{"compound": "monoclinic NaLi2Y3S6", "space_group": "C2/m", "method": "DFT (r2SCAN)", "volume [Å³ per atom]": 21}
{"compound": "trigonal CsCaSbCl6", "space_group": "P312", "system": "ε_biax = +1% in the (0001) plane", "method": "DFT (r2SCAN)", "volume [Å³ per atom]": 37}
{"compound": "rutile VO2", "system": "-1.5% uniaxial deformation along [110]", "method": "DFT (r2SCAN)", "volume [Å³ per atom]": 10, "measured": "unstrained VO2 (P42/mnm): volume 9.77 Å³/atom (diffraction)"}
{"compound": "Cu3SO4F", "space_group": "P-43m", "method": "DFT-PBEsol", "volume [Å³ per atom]": 11}
{"compound": "rhombohedral Pb3Zn2Se2Te3", "space_group": "R3m", "method": "DFT-PBEsol", "volume [Å³ per atom]": 27}
{"compound": "ZnTl3AsSe4", "space_group": "P1", "system": "-0.5% biaxial strain in the (001) plane", "method": "DFT (r2SCAN)", "volume [Å³ per atom]": 29}
{"compound": "tetragonal CdTiO3", "space_group": "I4/mcm", "method": "optPBE-vdW", "volume [Å³ per atom]": 11, "measured": "CdTiO3 (Pna21): volume 11.03 Å³/atom (diffraction)"}
{"compound": "trigonal VMo2Se4Te2", "space_group": "P3m1", "method": "rev-vdW-DF2", "volume [Å³ per atom]": 23}
{"compound": "cubic ZrAl6", "space_group": "Fm-3m", "method": "DFT (r2SCAN)", "volume [Å³ per atom]": 19}
{"compound": "C20H14N2S6", "space_group": "P21/c", "system": "at 3 GPa", "method": "r2SCAN+D3(BJ)", "volume [Å³ per atom]": 10, "measured": "C20H14N2S6 (P21/c) at ambient pressure: volume 12.11 Å³/atom (271 K, diffraction)"}
{"compound": "tetragonal KNbO3", "space_group": "P4mm", "method": "DFT (r2SCAN)", "volume [Å³ per atom]": 13, "measured": "volume 12.98 Å³/atom (diffraction)"}
{"compound": "Hg3Zn5S6Se2", "space_group": "P3m1", "system": "+1.6% biaxial strain in the (0001) plane", "method": "DFT (r2SCAN)", "volume [Å³ per atom]": 23}
{"compound": "orthorhombic Ag2CuSnTe4", "space_group": "Fmm2", "method": "DFT (r2SCAN)", "volume [Å³ per atom]": 31}
{"compound": "monoclinic Ni6Ag2SnPb11", "space_group": "Pm", "method": "DFT (r2SCAN)", "volume [Å³ per atom]": 22}
{"compound": "hexagonal LaF3", "space_group": "P6_3/mmc", "method": "DFT-PBEsol", "volume [Å³ per atom]": 13, "measured": "volume 13.70 Å³/atom (diffraction)"}
{"compound": "cubic Pt7Ni", "space_group": "Fm-3m", "system": "-1% uniaxial deformation along [111]", "method": "DFT-PBEsol", "volume [Å³ per atom]": 15}
{"compound": "monoclinic Zr8MnNi", "space_group": "C2/m", "system": "-0.75% uniaxial deformation along [010]", "method": "DFT-PBEsol", "volume [Å³ per atom]": 20}
{"compound": "tetragonal Ca3Hf2Te7", "space_group": "I4/mmm", "method": "MACE-MPA-0 (machine-learned potential)", "volume [Å³ per atom]": 34}
{"compound": "cubic Mn3Sn", "space_group": "Pm-3m", "method": "DFT (r2SCAN)", "remark": "not the ground state", "volume [Å³ per atom]": 17, "measured": "Mn3Sn (P63/mmc): volume 15.77 Å³/atom (diffraction)"}
{"compound": "tetragonal Ca4Zr3O10", "space_group": "I4/mmm", "system": "at a pressure of 2 GPa", "method": "PET-OMat-S (machine-learned potential)", "volume [Å³ per atom]": 14}
{"compound": "orthorhombic HfTiNi4Si4", "space_group": "Cmmm", "method": "DFT-PBEsol", "volume [Å³ per atom]": 13}
{"compound": "cubic Zr4N", "space_group": "Pm-3m", "method": "hybrid DFT (HSE06)", "volume [Å³ per atom]": 19}
{"compound": "trigonal ordered Sr0.5Ca0.5O", "space_group": "P-3m1", "method": "hybrid DFT (HSE06)", "volume [Å³ per atom]": 15}
{"compound": "monoclinic Mo2TiSe6", "space_group": "C2/m", "method": "r2SCAN+rVV10", "volume [Å³ per atom]": 22}